crystal; symmetry; case; theory; calculated E_gap [eV]; experimental value
IrPt4; I4/m, no. 87; +1% [110] uniaxial strain; HSE; 0.0; -
Sr3STe2; I4/mmm, no. 139; -; MN15; 3.6; -
K2HgTe2; I4/mmm, no. 139; -; GW (G0W0 from PBEsol); 2.8; -
D022 VAl3; I4/mmm; +1% biaxial strain in the (110) plane; HSE; 0.0; -
CsAgHgSe2; I-4m2, no. 119; -; HSE03+SOC; 0.8; -
SrGa2O4; P2_1, no. 4; -; DD-r²SCANH; 6.4; SrGa2O4 (phase not stated): optical gap 4.7 eV (optical absorption)
Hf2VS2Se3Te; Cm, no. 8; -; optPBE-vdW; 0.0; -
NaGaH4; F-43m; -; WC; 4.4; -
tetragonal Ag2CdI4; I-42m, no. 121; biaxially strained by +1.2% in the (100) plane; HSE; 2.9; -
Sc2WN4; Fddd, no. 70; -; r²SCAN+SOC; 1.1; -
Cs2AgRhCl6; P-3m1, no. 164; biaxially strained by +2% in the (10-10) plane, cell otherwise fixed; HSE; 2.6; -
AgLa2Y; I-4m2, no. 119; -; mBEEF; 0.0; -
Ca5B3O9F; Cm; -; HSE; 6.1; -
AlRhF6; R-3; -; r²SCAN0; 5.8; -
BaHfV2O8; P-3m1, no. 164; -; HSE; 4.7; -
CuBC4N4; P-43m, no. 215; biaxially strained by -0.8% in the (001) plane; HISS; 5.5; -
CoNi3Al2; P2/m, no. 10; -; HSE; 0.0; -
LaPdGeO; P4/nmm; -; GGA-PBEsol; 0.0; -
ordered CaS0.25Se0.75; P4/mmm, no. 123; -; HSE; 3.1; -
AgGa3As2Se2; P-4m2, no. 115; fixed AgAl3As2Se2 cell; r²SCAN0; 1.8; -
Na3TeF; Pm-3m, no. 221; at a pressure of 2 GPa; r²SCAN; 3.3; -
ordered BiScS0.5Te2.5; R3m, no. 160; -; HSE; 1.1; -
SnTiTe4; P2/m, no. 10; -; HSE06+D3(BJ); 0.0; -
ZrTeSeCl2; Cm, no. 8; -; r²SCAN; 0.5; -
ordered Hg0.25Cd0.75Se0.5Te0.5; Cmm2, no. 35; -; r²SCAN; 0.5; -
AlAsO4; I-4, no. 82; biaxially strained by +3% in the (001) plane, cell otherwise fixed; GGA-PBEsol; 4.4; -
Ba2CoAl; R3m, no. 160; -; HSE; 0.0; -
MoAs; P-6m2, no. 187; -2% [0001] uniaxial strain; HSEsol+SOC; 0.0; -
Zn2MgO3; P-3m1, no. 164; -; HSE; 3.7; Zn2MgO3 (alloy, P63mc): band gap 3.99 eV (film, optical transmission)
orthorhombic YAlO3; -; at a pressure of 6 GPa; DD-r²SCANH; 8.7; -
SiC; Imm2; at 16 GPa; GGA-PBEsol; 0.0; SiC (2H, P63mc) at ambient pressure: band gap 3.2 eV
Ba2SrSc; F-43m, no. 216; -; HSE; 0.0; -